Within PET-OMat-S (machine-learned potential), tetragonal SrLi$_2$GeSe$_4$ in I-42m, tetragonal is found to have an incompressibility of 34 GPa.

orthorhombic Hg$_2$Cd$_3$S$_5$ in Imm2, orthorhombic was studied in GGA-PBEsol, where its incompressibility equals 61 GPa.

rock-salt indium nitride was studied in GGA-PBEsol, where its incompressibility equals 179 GPa. As measured, it has a bulk modulus of 170 GPa.

Within HSE, monoclinic GaCuSTe in Cc, monoclinic is found to have an incompressibility of 63 GPa.

Within GGA-PBEsol, hexagonal CsGeSb in P6$_3$mc, hexagonal is found to have an incompressibility of 28 GPa.

MgYRh2Ge2 in P-3m1 was studied in MACE-MPA-0 (machine-learned potential), where its incompressibility equals 100 GPa.

Ti2Fe2Rh2GaAl in P-4m2 was studied in PET-OMat-S (machine-learned potential), where its incompressibility equals 188 GPa.

Within PET-OMat-S (machine-learned potential), tetragonal Co$_3$SiTe$_4$ in I-42m, tetragonal is found to have an incompressibility of 22 GPa.

Within MACE-MPA-0 (machine-learned potential), rhombohedral SnAl$_2$MnO$_6$ in R3, rhombohedral is found to have an incompressibility of 183 GPa.

Within MACE-MPA-0 (machine-learned potential), Al3ScO6 in R-3 is found to have an incompressibility of 188 GPa.

La2PtSb2 in P63/mmc was studied in SevenNet-l3i5 (machine-learned potential), where its incompressibility equals 66 GPa.

Within BEEF-vdW, ReMn2Ga in Fm-3m is found to have an incompressibility of 255 GPa.

trigonal ZnSrS$_2$O$_8$ in P-3, trigonal was studied in GGA-PBEsol, where its incompressibility equals 43 GPa.

Na2CuSbS4 in I-42m was studied in PET-MAD-S 1.6 (machine-learned potential), where its incompressibility equals 39 GPa.

CsCuF3 in P4/mbm was studied in MACE-MPA-0 (machine-learned potential), where its incompressibility equals 22 GPa.

orthorhombic AuPd$_2$V in Cmcm, orthorhombic was studied in SevenNet-0 (machine-learned potential) (remark: not the ground state), where its incompressibility equals 175 GPa.